Computed values

dilithium chromate (Li<sub>2</sub>CrO<sub>4</sub>) in Cmcm
functional: r2SCAN meta-GGA
lattice constant a: 5.677 Å
unit-cell parameter b: 8.431 Å
cell parameter along the c axis: 6.233 Å

SnCSi<sub>6</sub> in R3m, Sb-on-Sn substitution (Sb<sub>Sn</sub>), 1 in 4
functional: DFT (PBEsol)
lattice constant a: 7.484 Å
cell parameter along the c axis: 9.230 Å
average of the 4 shortest interatomic distances from the doping site: 2.459 Å
relative change in mean atomic volume: -0.006 %

In2S3, sheet
functional: DFT (PBE)
lattice constant a: 3.844 Å
mean NN distance: 2.602 Å
thickness d from the bottommost to the topmost atom: 6.066 Å
average distance between S and its 3 nearest neighbours: 2.645 Å

rhombohedral alite (C3S), N-on-O substitution (N<sub>O</sub>) (site 6 of 9), 1 in 15
functional: DFT (PBEsol)
lattice constant a: 7.088 Å
cell parameter along the c axis: 25.28 Å
⟨d<sub>NN</sub>⟩ at the dopant site: 1.737 Å
relative change in mean atomic volume: 0.675 %

ordered TaAs<sub>0.75</sub>P<sub>0.25</sub> in C2, Si-on-As substitution (Si<sub>As</sub>) (site 2 of 2), 1 in 12
functional: r2SCAN meta-GGA
lattice constant a: 4.827 Å
unit-cell parameter b: 11.62 Å
cell parameter along the c axis: 4.822 Å
average of the 6 shortest interatomic distances from the doping site: 2.587 Å
relative change in mean atomic volume: -0.154 %

Ag2CdTiO4 in P-3m1
functional: DFT (PBEsol)
lattice constant a: 3.127 Å
cell parameter along the c axis: 12.67 Å

ordered Bi<sub>2</sub>S<sub>1.5</sub>Te<sub>1.5</sub> in C2/m
functional: PBE+D3(BJ)
lattice constant a: 20.31 Å
unit-cell parameter b: 4.188 Å
cell parameter along the c axis: 7.149 Å
ρ: 7.203 g cm⁻³
mean NN distance: 2.861 Å
interaxial angle β in the conventional cell: 94.42 deg

Zn<sub>6</sub>S<sub>2</sub>Se<sub>3</sub>Te in Pm, P-on-Se substitution (P<sub>Se</sub>) (site 3 of 3), 1 in 6
functional: r2SCAN meta-GGA
lattice constant a: 6.928 Å
unit-cell parameter b: 3.917 Å
cell parameter along the c axis: 9.831 Å
average of the 4 shortest interatomic distances from the doping site: 2.304 Å
relative change in mean atomic volume: -1.360 %

AuLiZn2 in Fm-3m
functional: DFT (PBE)
lattice constant a: 6.217 Å

Al<sub>3</sub>BN<sub>4</sub> in Cmc2<sub>1</sub>, Ge-on-B substitution (Ge<sub>B</sub>), 1 in 8
functional: DFT (PBE)
lattice constant a: 6.065 Å
unit-cell parameter b: 10.49 Å
cell parameter along the c axis: 4.802 Å
average of the 4 shortest interatomic distances from the doping site: 1.894 Å
relative change in mean atomic volume: 2.126 %

Cu<sub>2</sub>SrSb<sub>2</sub> in P4/nmm, Bi-on-Sb substitution (Bi<sub>Sb</sub>) (5-fold site), 25% Bi
functional: DFT (PBEsol)
lattice constant a: 4.556 Å
cell parameter along the c axis: 10.73 Å
average of the 5 shortest interatomic distances from the doping site: 2.698 Å
relative change in mean atomic volume: 2.309 %

NbTaVC<sub>3</sub> in P3m1
functional: r2SCAN meta-GGA
lattice constant a: 3.107 Å
cell parameter along the c axis: 7.527 Å

SnSi<sub>2</sub>Ge<sub>3</sub> in I-4m2, C-on-Ge substitution (C<sub>Ge</sub>) (next to 4 Si), 16.7% C
functional: DFT (PBEsol)
lattice constant a: 3.902 Å
cell parameter along the c axis: 16.57 Å
average of the 4 shortest interatomic distances from the doping site: 1.997 Å
relative change in mean atomic volume: -10.82 %

MoSnS<sub>4</sub> in P-6m2
functional: rev-vdW-DF2
lattice constant a: 3.386 Å
cell parameter along the c axis: 12.08 Å

ordered Si<sub>0.5</sub>Ge<sub>2.5</sub>N<sub>4</sub> in Pm
functional: DFT (PBEsol)
lattice constant a: 7.973 Å
unit-cell parameter b: 3.054 Å
cell parameter along the c axis: 7.989 Å

thortveitite-type magnesium diarsenate in C2/m
functional: r2SCAN meta-GGA
lattice constant a: 6.530 Å
unit-cell parameter b: 8.537 Å
cell parameter along the c axis: 4.783 Å
lab value: a = 6.567, b = 8.524, c = 4.739 Å (X-ray diffraction, on the paper's own axes)

Ba<sub>2</sub>OI<sub>2</sub> in Ibam, P-on-O substitution (P<sub>O</sub>), 1 in 10
functional: r2SCAN meta-GGA
lattice constant a: 7.652 Å
unit-cell parameter b: 14.00 Å
cell parameter along the c axis: 6.996 Å
average of the 4 shortest interatomic distances from the doping site: 2.993 Å
relative change in mean atomic volume: 2.617 %

ordered AlP<sub>0.8</sub>As<sub>0.2</sub> in R3m, Ge-on-Al substitution (Ge<sub>Al</sub>) (site 2 of 5), 20% Ge
functional: DFT (PBE)
lattice constant a: 3.969 Å
cell parameter along the c axis: 47.38 Å
average of the 4 shortest interatomic distances from the doping site: 2.392 Å
relative change in mean atomic volume: 0.815 %

GdLiSe<sub>2</sub> in R-3m
functional: DFT (PBEsol)
lattice constant a: 4.055 Å
cell parameter along the c axis: 19.10 Å
ρ: 5.899 g cm⁻³
mean NN distance: 2.819 Å
shortest interatomic distance: 2.807 Å

Ru5Cu2Al7 in P4/mmm, Ge substituting for Al (site 2 of 4), 14.3% Ge
functional: DFT (PBEsol)
lattice constant a: 3.034 Å
cell parameter along the c axis: 20.05 Å
average of the 14 shortest interatomic distances from the doping site: 2.739 Å
relative change in mean atomic volume: 0.574 %

ordered Cd<sub>0.5</sub>Hg<sub>0.5</sub>Te in P3m1
functional: DFT (PBE)
lattice constant a: 4.679 Å
cell parameter along the c axis: 7.670 Å

NiZrGeSi in Pm, Sb-on-Si substitution (Sb<sub>Si</sub>) (4-fold site), 25% Sb
functional: DFT (PBEsol)
lattice constant a: 6.155 Å
unit-cell parameter b: 3.104 Å
cell parameter along the c axis: 6.733 Å
average of the 4 shortest interatomic distances from the doping site: 2.563 Å
relative change in mean atomic volume: 4.458 %

Nb<sub>3</sub>HfC<sub>2</sub>N<sub>2</sub> in P-6m2, B-on-N substitution (B<sub>N</sub>), 1 in 8
functional: DFT (PBE)
lattice constant a: 3.115 Å
cell parameter along the c axis: 10.81 Å
average of the 6 shortest interatomic distances from the doping site: 2.276 Å
relative change in mean atomic volume: 0.969 %

ordered In<sub>0.25</sub>Ga<sub>0.75</sub> in Pmmm
functional: DFT (PBE)
lattice constant a: 3.112 Å
unit-cell parameter b: 4.155 Å
cell parameter along the c axis: 6.505 Å
ρ: 6.397 g cm⁻³
mean NN distance: 2.993 Å
average distance between Ga and its 11 nearest neighbours: 3.052 Å